r2SCAN+U predicts that dibarium ferrite [No. 51] has an energy gain of the FM state over the most stable alternative spin configuration of -262 meV per magnetic atom.
DFT-r2SCAN predicts that Be4SiN4 [I213] has a formation energy per atom of -1.27 eV per atom.
DFT-HSE06 gives PtNa₂O₃ [No. 12] a computed band gap of 3.22 eV.
r2SCAN+rVV10 predicts that AgCsPoTe [No. 129] has a crystallographic density Dx of 6.54 g cm⁻³, an energy above the convex hull of competing phases of 93 meV/atom, a cohesive energy Ec of 2.72 eV per atom and a N(EF) of 0.43 per eV per atom.
DFT-r2SCAN gives VScSi [No. 189] a K0 of 123 GPa.
r2SCAN+rVV10 predicts that Na2ThS3 [P-3m1] has a formation energy per atom of -1.74 eV per atom.
r2SCAN+rVV10 gives CsNaCl2 [R-3m] a formation energy per atom of -2.17 eV per atom.
DFT-r2SCAN predicts that alpha-quartz-type aluminum phosphate has a mean atomic volume of 12.9 Å3/atom. As measured, it has a volume of 12.89 Å³/atom (diffraction).
DFT-r2SCAN gives Sn₂AlRu₃ [No. 164] a crystallographic density Dx of 10.24 g cm⁻³, an energy above the convex hull of competing phases of 19 meV/atom, a cohesive energy Ec of 5.14 eV per atom and a N(EF) of 0.21 per eV per atom.
DFT-r2SCAN gives CaCo2Zn2 [I4/mmm] a maximum atomic magnetic moment μ_max of 1.59 Bohr magnetons, a saturation magnetic polarisation Js of 0.00 T, an absolute value of the spin polarization at EF of 0.0 % and an energy gain of the FM state over the most stable alternative spin configuration of -10.6 meV per magnetic atom.
r2SCAN+U+rVV10 gives TiMnI₄ [No. 164] a computed minimum vertical gap between the valence and conduction bands of 1.98 eV.
r2SCAN+D4 predicts that Si₅N₂S₃Cl₁₀ [No. 1] has a formation energy per atom of -1.21 eV per atom.
DFT-PBE predicts that InCsF₄ [No. 123] has a magnetic moment per atom of 0.00 μ_B/atom.
HSEsol gives Ag₃K₂RbP₂ [No. 166] a magnetic moment per atom of 0.00 μ_B/atom.
DFT-r2SCAN gives AlCuF₅ [No. 10] a mean atomic volume of 11.6 Å3/atom.
r2SCAN+rVV10 gives zirconium trichloride [No. 63] a crystallographic density Dx of 3.43 g cm⁻³, an energy above the convex hull of competing phases of 48 meV/atom and a cohesive energy Ec of 4.55 eV per atom. Measurements on ZrCl3 (hexagonal) find a density of 3 g/cm³.
DFT-HSE06 gives Sm₃₀O₄₆ [No. 8] (remark: 4f levels left out) a computed band gap of 5.13 eV.
DFT-HSE06 predicts that Zr2CCl2 [R-3m] has a computed band gap of 0.00 eV.
DFT-r2SCAN predicts that BeZrSi [No. 62] has a crystallographic density Dx of 4.96 g cm⁻³, a cohesive energy Ec of 5.40 eV per atom and a N(EF) of 0.205 per eV per atom. In the lab, BeZrSi (filled NiAs type, P63/mmc) shows a density of 4.95 g/cm³ (X-ray diffraction).
DFT-r2SCAN predicts that SnIrMnMg [No. 216] has a formation energy per atom of -0.26 eV per atom.
DFT-r2SCAN predicts that CaSbF₇ [No. 84] has a magnetic moment per atom of 0.00 μ_B/atom.
DFT-PBE predicts that μ-phase Ni₆Ta₇ has a mean atomic volume of 14.6 Å3/atom.
DFT-r2SCAN gives Rh₃Ce₂Si₅ [No. 72] a crystallographic density Dx of 7.16 g cm⁻³, an energy above the convex hull of competing phases of -20 meV/atom, a cohesive energy Ec of 5.77 eV per atom and a N(EF) of 0.63 per eV per atom.
DFT-PBE predicts that Co₄Nb₃Si₄ [No. 71] has a mean atomic volume of 13.1 Å3/atom.
DFT-r2SCAN predicts that NiAs-type cobalt(II) sulfide has a mean atomic volume of 13.2 Å3/atom. In the lab, it shows a volume of 12.66 Å³/atom (diffraction).
DFT-r2SCAN gives ZnTiGe [No. 194] a crystallographic density Dx of 6.74 g cm⁻³, an energy above the convex hull of competing phases of 207 meV/atom, a cohesive energy Ec of 3.58 eV per atom and a N(EF) of 0.57 per eV per atom.
DFT-HSE06 gives ZrSeS [No. 164] a computed band gap of 1.32 eV. Experimentally, it has a band gap of 1.46 eV (single crystal, n-type, approximate).
DFT-r2SCAN predicts that AuCaLiC₄ [No. 5] has a formation energy per atom of 0.16 eV per atom.
DFT-r2SCAN gives InScZnS₄ [No. 74] a crystallographic density Dx of 3.97 g cm⁻³, an energy above the convex hull of competing phases of 20 meV/atom and a cohesive energy Ec of 4.14 eV per atom.
r2SCAN+U+rVV10 predicts that FeAgCl₆ [No. 11] has a magnetic moment per atom of 0.00 μ_B/atom.
DFT-r2SCAN predicts that olivine-type MnCaSiO₄ has a magnetic moment per atom of 0.00 μ_B/atom.
DFT-r2SCAN gives BiRb₃ [No. 176] a magnetic moment per atom of 0.00 μ_B/atom.